Calculated properties

HSE06 predicts that BiSeI (Pnma) (remark: it relaxed far from the starting structure) has an a-axis lattice constant of 8.789 Å, a unit cell dimension b of 4.227 Å and a cell length c of 11.794 Å. When it is measured, a = 8.707, b = 4.22, c = 10.584 Å (on the paper's own axes).

r2SCAN predicts that nickel sulphate (#63) has a calculated E_gap of 2.69 eV.

rev-vdW-DF2 predicts that rock-salt VN (Fm-3m) has a longitudinal acoustic velocity (vL) of 9.34 km s⁻¹, a transverse speed of sound of 5.10 km s⁻¹ and a θ_Debye of 819 K. When it is measured, the Debye temperature is 420 K (B1, calorimetric, computed per mole of metal atoms only, low-temperature specific heat).

B3LYP predicts that mercury thiochromite (#227) has an a-axis lattice constant of 10.450 Å. As measured, it has a = 10.237 Å (spinel).

PBE predicts that ZrTe3O8 (#206) has an ε∞ of 4.57.

BLYP predicts that ferroselite (iron diselenide) has an a-axis lattice constant of 4.934 Å, a unit cell dimension b of 5.917 Å and a cell length c of 3.678 Å. Experiment gives FeSe2 (Pnnm) a = 4.783, b = 5.777, c = 3.579 Å (50 K, diffraction, on the paper's own axes).

vdW-DF3-opt2 predicts that YAu3 (#59) has an a-axis lattice constant of 5.007 Å, a unit cell dimension b of 6.141 Å and a cell length c of 5.114 Å.

vdW-DF3-opt2 gives Cu3SbSe4 (#121) an effective isotropic shear modulus μ of 19.1 GPa, a tensile modulus (isotropic) of 52.1 GPa, a polycrystalline Poisson's ratio ν of 0.362, an elastic stiffness c11 of 79.8 GPa, an elastic stiffness c12 of 55.2 GPa and an elastic stiffness c13 of 54.6 GPa. Measurements on it find a shear modulus of 19 GPa (298 K), a Young's modulus of 53 GPa (298 K) and a Poisson's ratio of 0.3 (polycrystal, 96.6% dense, 295 K, from measured sound velocities).

r2SCAN predicts that 3R-silver indium oxide has a ΔHf of -1.24 eV atom⁻¹.

MS2 predicts that chalcopyrite cadmium silicon diphosphide has an elastic stiffness c33 of 112 GPa, an elastic stiffness c44 of 57.3 GPa and an elastic stiffness c66 of 54.9 GPa.

PBE gives sillenite-type Bi12TiO20 an a-axis lattice constant of 10.354 Å. In experiments on Bi12TiO20 (I23), a = 10.176 Å (γ, bcc sillenite).

rev-vdW-DF2 predicts that barium zinc fluoride (#36) has a calculated smallest direct band-gap energy Eg,dir of 4.66 eV.

vdW-DF-cx gives NaYbS2 (#166) an a-axis lattice constant of 3.909 Å and a cell length c of 19.755 Å. Measurements on it find a = 3.904 Å (tabulated as the in-plane octahedron edge).

PBEsol predicts that AlB2-type zirconium boride (#191) has a bulk modulus B of 251 GPa. As measured, ZrB2 (P6/mmm) has a bulk modulus of 218 GPa.

HSE06 predicts that zinc blende gallium monoarsenide (#216) (r2SCAN-optimized structure) has a calculated E_gap of 1.33 eV. As measured, it has a band gap of 1.43 eV (bulk).

PBE predicts that FeI2 (P-3m1) has an average volume per atom of 35.4 A^3/atom.

PBE+D3 gives malayaite (CaSnSiO5) an a-axis lattice constant of 6.708 Å, a unit cell dimension b of 8.949 Å, a cell length c of 7.183 Å and an angle β between lattice vectors a and c of 113.35 degrees. When CaSnSiO5 (C2/c) is measured, a = 6.668 Å (X-ray diffraction, on the paper's own axes).

r2SCANh predicts that Sr2(VO)3(SeO3)5 (Pnma) (remark: in its own antiferromagnetic order) has a magnetic moment per atom of 0.00 μB/atom.

MS2 gives Zr3Al (Pm-3m) a bulk modulus B of 103 GPa.

r2SCAN0 gives zinc blende aluminium arsenide (remark: without LO-TO splitting) a highest phonon wavenumber at q = 0 (without LO–TO splitting) of 367 cm-1. Experiment gives it a highest zone-centre phonon of 363 cm⁻¹ (zinc blende, Raman).

LAK gives Tl2Hg3S4 (#15) an average volume per atom of 30.0 A^3/atom. When it is measured, the volume is 25.07 Å³/atom (293 K, diffraction).

AM05 predicts that jadarite (NaLiHSiB3O8) has a calculated smallest direct band-gap energy Eg,dir of 5.40 eV.

PBEsol predicts that α-lithium zinc orthophosphate (remark: of the electrons alone, at long wavelengths) has a refractive index (RI) of 1.65 and a linear birefringence of 0.0120.

r2SCAN+D4 predicts that spinel cadmium thioindate has a calculated smallest direct band-gap energy Eg,dir of 1.96 eV. When it is measured, the smallest direct gap is 2.62 eV (spinel, 300 K, allowed transition, optical).

HSE06 predicts that cubic niobium stannide has an average volume per atom of 18.4 A^3/atom. In the lab, Nb3Sn (Pm-3n) shows a volume of 18.42 Å³/atom (diffraction).

PBEsol predicts that SrMgSnSe4 (#43) has an a-axis lattice constant of 21.595 Å, a unit cell dimension b of 21.856 Å and a cell length c of 13.337 Å. In the lab, SrMgSnSe4 (Fdd2) shows a = 21.76, b = 21.858, c = 13.406 Å (293 K, diffraction, on the paper's own axes).

AM05 predicts that europic fluoride (#62) has a μ_spin(Eu) of 5.94 μB.

PBE0 gives NbF5 (C2/m) (remark: it relaxed far from the starting structure) a calculated E_gap of 8.00 eV.

r2SCAN+D3 predicts that zinc blende gallium mononitride (#216) has a calculated smallest direct band-gap energy Eg,dir of 2.23 eV. In experiments on it, the band gap is 3.3 eV (zincblende, 0 K).

PBE+D3 gives Rb5Li6B11O22 (#5) an a-axis lattice constant of 11.672 Å, a unit cell dimension b of 7.122 Å, a cell length c of 13.774 Å and an angle β between lattice vectors a and c of 107.05 degrees.

MS2 gives rhombohedral Bi (R-3m) an average volume per atom of 34.0 A^3/atom. As measured, it has a volume of 34.99 Å³/atom (4 K, diffraction).

optB86b-vdW gives Cs3Nb2AsSe11 (#9) a ΔHf of -0.78 eV atom⁻¹.